{"compound": "ordered Cd₀.₈Zn₀.₂S", "space_group": "R3m", "method": "mBJ", "computed lowest direct bandgap [eV]": 2.662}
{"compound": "Cd3Zn2Te5", "space_group": "Cm", "system": "+1.6% biaxial strain in the (100) plane", "method": "DFT-PBEsol", "computed lowest direct bandgap [eV]": 0.721, "measured": "Zn0.40Cd0.60Te (alloy, F-43m): band gap 1.84 eV (film, 4.5 K, exciton photoluminescence plus binding energy)"}
{"compound": "Na₂Cd₂AsP", "space_group": "P4̄m2", "method": "DFT-HSE06", "computed lowest direct bandgap [eV]": 0.540, "direction-averaged hole mass m_h (harmonic mean) [m_e]": 0.112}
{"compound": "SiAsS₃", "space_group": "C2/m", "method": "TASK", "computed lowest direct bandgap [eV]": 2.314}
{"compound": "RbCuZnS₂", "space_group": "Cmme", "method": "DFT-PBEsol", "computed lowest direct bandgap [eV]": 2.071}
{"compound": "AuPF₆", "space_group": "Fm3̄m", "method": "DFT-HSE06", "computed lowest direct bandgap [eV]": 3.258}
{"compound": "Al3N2As", "space_group": "I-4m2", "system": "+1.5% biaxial strain in the (001) plane", "method": "HSEsol", "computed lowest direct bandgap [eV]": 1.050}
{"compound": "W4S6TeSe", "space_group": "Pm", "method": "B1WC", "computed lowest direct bandgap [eV]": 1.857}
{"compound": "MgHF", "space_group": "P4/nmm", "method": "DFT-HSE06", "computed lowest direct bandgap [eV]": 2.551}
{"compound": "CS₂", "space_group": "Cmce", "system": "biaxial ε_∥ = -0.8%, (001) plane", "method": "CAM-B3LYP", "computed lowest direct bandgap [eV]": 7.069, "median optical excitation energy [eV]": 8.464}
{"compound": "K2NiF4-type Ca₂SiO₄", "system": "pressurized to 4 GPa", "method": "DSH", "computed lowest direct bandgap [eV]": 8.616}
{"compound": "Mg₄CdHgSe₆", "space_group": "P1", "method": "DFT-PBEsol", "computed lowest direct bandgap [eV]": 1.462}